crystal, space group, theory, remark, formation energy per atom [eV atom⁻¹], experimental value
MgCd₂ZnS₄, R3m, HSE06, -, -1.01, -
alpha2-trititanium aluminide, -, TM, doubtful: it includes the strain energy of another functional's geometry, -0.29, formation enthalpy -100 kJ/mol
Ag₂SnSTe₂, P3m1, r²SCAN, -, -0.13, -
La2MnZnN, P4/mmm, HSE06, -, -0.67, -